First-principles data

| Compound | Space group | Theory | Volume [Å3/atom] | experimental value |
|---|---|---|---|---|
| In₄Sb₃N | No. 215 | PET-OMAD-S (machine-learned potential) | 28.7 | - |
| AuCu3-type ScGa₃ | - | PET-OMAD-S (machine-learned potential) | 16.5 | volume 17.17 Å³/atom (diffraction) |
| K₂PtC₂ | No. 164 | DFT-PBE | 24.5 | - |
| TiMo₂ | No. 139 | r²SCAN+rVV10 | 15.7 | - |
| AlB2-type ScB2 | P6/mmm | DFT (LDA) | 9.6 | volume 10.08 Å³/atom (diffraction) |
| CdIrSi₃ | No. 107 | AM05 | 16.1 | - |
| zinc telluride | - | DFT (LDA) | 27.7 | volume 28.08 Å³/atom (diffraction) |
| ZrOs | Pm-3m | DFT-PBEsol | 17.1 | volume 17.37 Å³/atom (diffraction) |